Computed values

When a (10-10)-oriented surface of hexagonal AlNW2 in P6_3/mmc (9.8 Å thick layer) is calculated with r²SCAN, the work function Φ is 4.5 eV.
When orthorhombic Al6HfZr in Cmcm is calculated with AM05, the volume per atom is 17 Å3/atom.
We ran SCAN on a sheet of Mo2S3Se in Pm (1 layer) (remark: doubtful: it includes the strain energy of another functional's geometry) and found that its E_form is -0.9 eV atom⁻¹.
When orthorhombic Al3N4Y in Cmmm is calculated with PET-OMat-S (machine-learned potential), the bulk modulus is 202 GPa.
When a (100)-oriented surface of tetragonal AgCu2Ni in I-4m2 (3.7 Å thick layer) is calculated with GGA-PBEsol, the work function Φ is 4.7 eV.
When a (100)-oriented surface of orthorhombic GePd2Sn in Pmn2_1 (7.1 Å thick layer) is calculated with GGA-PBE (remark: doubtful), the electronic density of states near the Fermi level (within about 0.2 eV) is 0.424 states/eV per atom.
When cubic CaMn4Se8Zn in F-43m is calculated with MACE-MPA-0 (machine-learned potential) (remark: not the ground state), the bulk modulus is 56 GPa.
We ran GGA-PBEsol on a (010)-oriented surface of alpha-vanadium pentoxide in Pmmn (11.6 Å thick layer) and found that its calculated band gap is 1.2 eV. When bulk V2O5 (orthorhombic alpha-V2O5, Pmmn) is measured, the optical gap is 2.47 eV (powder, UV-Vis absorption).
We ran GGA-PBEsol on trigonal CrMo2N6Ta3 in P3m1 and found that its length of lattice vector a is 2.852 angstrom and its lattice constant c is 16.90 angstrom.
We ran HSE on the (11-20) surface of Li2ClI in R-3m (4.0 Å film) and found that its calculated band gap is 5.4 eV.
We ran LDA on a (010)-oriented surface of H-lanthanum borate in P2_1/m (10.3 Å thick layer) and found that its E_vac − E_CBM is 3.0 eV.
We ran GGA-PBE on the (100) surface of Co2HfSi2 in I4/mmm (3.7 Å film) and found that its work function Φ is 4.7 eV.